Computed values

DFT-r2SCAN run on LiO3Ta in Pnma, no. 62 finished: volume = 10 Å³/atom; vs measured: LiO3Ta (R3c): volume 10.56 Å³/atom (diffraction)
strained cells' levels (r²SCAN, without spin-orbit coupling) run on Ga2GeSe in I-42d finished: electrons' deformation potential = 7.5 eV
r²SCAN+U run on AlCrMgO4 in Imma, no. 74, (110) slab finished: surface energy = 1.6 J/m2
DFT-r2SCAN run on Cd2S3Zn in Imm2, no. 44 finished: shear modulus = 22 GPa, Young's modulus = 59 GPa
DFT-r2SCAN run on Ga2MnTi in P4/mmm, no. 123 finished: formation energy = -0.4 eV/atom
r²SCAN+rVV10 run on AgMgInTe3 in Cm finished: calculated Kane energy of the transition across the least direct gap = 1.64 eV
DFT-r2SCAN run on L12 Rh3V finished: net magnetic moment = 0.0 μB/atom
r²SCAN, harmonic run on AuSc2 in Pnma, no. 62 finished: top of the phonon spectrum by r2SCAN = 260 cm⁻¹, lowest phonon among the waves that double the cell (negative if imaginary) by r2SCAN = 34 cm⁻¹, ratio of the lowest phonon gap's upper edge to its lower (1 if there is no gap) by r2SCAN = 1.21, root-mean-square displacement of Au along one axis at 0 K by r2SCAN = 0.03452 Å, mean frequency of Au's vibrations by r2SCAN = 83 cm⁻¹, mean force constant of Au by r2SCAN = 97 N/m
DFT-r2SCAN run on Ni7PtSi8 in P-1 finished: bulk modulus = 182 GPa
PBEsol, for one domain at 0 K run on Bi2O6W in Pca21, no. 29 finished: size of the longitudinal piezoelectric coefficient d along c = 27.8 pC/N
DFT-r2SCAN run on Al6Fe5 in I4/mmm, no. 139 finished: volume = 12 Å³/atom
DFT-HSE06 run on La3AsO7 in Cmcm finished: formation energy = -2.9 eV/atom
isotropic Eliashberg theory in r²SCAN run on Al2Ge2Tm in P-3m1, no. 164 finished: superconducting temperature by isotropic Eliashberg theory = 0.0 K
DFT-r2SCAN run on Au2Y5 in C2/c, no. 15 finished: density = 7.02 g/cm³, energy above competing phases = 28 meV/atom, cohesive energy = 4.50 eV/atom, states at Fermi level = 0.84 per eV per atom
r²SCAN+rVV10 run on Ag3SbTe4 in C2/m, no. 12 finished: width of the hyperbolic range of photon energy = 0.00 eV, chroma C* = 4, lightness L* = 81, redness a* = -4, yellowness b* = -1, least plasma energy over polarisations = 3.75 eV
Boltzmann equation in the hybrid HSE06 run on Mg3O6Te in R-3, no. 148 finished: share of the lattice thermal conductivity that is tunnelling between modes at 300 K by the Boltzmann equation in HSE06 = 8.33 %, ratio of the best direction's lattice thermal conductivity to the worst's at 300 K by the Boltzmann equation in HSE06 = 1.01, lattice thermal conductivity in its worst direction at 300 K by the Boltzmann equation in HSE06 = 7.44 W/(m K), mean width of the phonons, as a share of their frequency, in HSE06 at 300 K = 1.8 %, mean lattice thermal conductivity at 300 K by the Boltzmann equation in HSE06 = 7.46 W/(m K)
r²SCAN+DMFT at 600 K with a fixed double counting run on MnMo5 in P4/mmm, no. 123, double counting: fixed, bands: r2scan, kelvin: 600 finished: resistivity's change with a tenth of the assumed scattering rate = 66 %
DFT-r2SCAN run on BaMg5Au2 in Immm finished: bulk modulus = 43 GPa
DFT-r2SCAN run on AsO5P in P212121, no. 19 finished: density = 3.92 g/cm³, energy above competing phases = -76 meV/atom, cohesive energy = 4.67 eV/atom
HSEsol run on CuPt-ordered In0.5Ga0.5Sb finished: formation energy = -0.2 eV/atom
G₀W₀@r²SCAN run on Li2SiTe4Zn in I-42m, no. 121 finished: complexity factor of the electrons by G0W0 = 2.1, electron mass by G0W0, in the lightest direction = 0.28 mₑ, electron mass by G0W0, in the heaviest direction = 0.34 mₑ, assured complexity factor of the electrons by G0W0 = 1.4, assured density-of-states mass of the electrons by G0W0 = 0.32 mₑ
r²SCAN, with independent particles run on Ba2Mg3Si4 in C2/m, no. 12 finished: film's extinction coefficient k at 365 nm = 2.72, film's refractive index n at 365 nm = 2.84
DFT-r2SCAN run on B2HfTc in Pnma, no. 62, (100) slab finished: surface energy = 3.1 J/m2
DFT-r2SCAN run on Au3Ba4Si20 in Pm-3n, no. 223 finished: shear modulus = 44 GPa, Young's modulus = 114 GPa